Calculated properties

- Ta (Im-3m), +2% uniaxial strain along [001], other dimensions held: r2SCAN meta-GGA calculated band gap 0.00 eV; vs experiment: unstrained Ta (Im-3m): band gap = 0 eV (a metal, no gap)
- ORbTl (No. 160): DFT-LDA average volume per atom 22.8 Å^3/atom
- ZnGaNO (Pmc21): rVV10 calculated band gap 1.14 eV
- Si₆TaTiV (No. 42): PET-OMAD-S (machine-learned potential) average volume per atom 13.7 Å^3/atom
- Ba4RhAsBrCl (P2/m), +1% uniaxial strain along [010]: DFT (PBEsol) (remark: doubtful) static relative permittivity 22.7
- CdMg₂O₆Te (No. 146): r2SCAN meta-GGA (remark: without LO-TO splitting) top zone-centre optical mode 707 cm^-1
- BaNaSb (No. 129), at the lattice parameters of NaBaAs: HSE06 hybrid DFT calculated Eg^dir 0.767 eV
- Au₂MgScSi₂ (No. 187): PET-OMAD-S (machine-learned potential) Voigt–Reuss–Hill shear modulus 52.71 GPa, Hill-averaged Young's modulus 135.4 GPa, second-order elastic constant C11 210.4 GPa, second-order elastic constant C12 85.01 GPa, second-order elastic constant C13 60.80 GPa, second-order elastic constant C33 135.6 GPa
- Al₂As₆BGa₃ (No. 156): HSE06 hybrid DFT lattice constant a 3.921 Å, unit cell dimension c 19.29 Å, mass density 4.679 g/cm³, mean distance to the closest neighbouring atom 2.357 Å, minimum first-shell coordination distance d_min of As 2.062 Å, d_max from As to its first coordination shell 2.467 Å
- B4AlSb3As2 (Imm2), +2.25% uniaxial strain along [001]: r2SCAN meta-GGA calculated band gap 0.00 eV
- C₄Ti₃Zr (No. 187), at the lattice parameters of Hf₃ZrC₄: WC average DOS within approximately ±0.2 eV of the Fermi level 0.221 states/eV per atom
- MoS₆V₂ (No. 148): PBEsol+DMFT largest persistent d-electron local moment in the paramagnet 0.350 μB, largest instantaneous d-electron local moment 1.847 μB, quasiparticle mass enhancement 1.308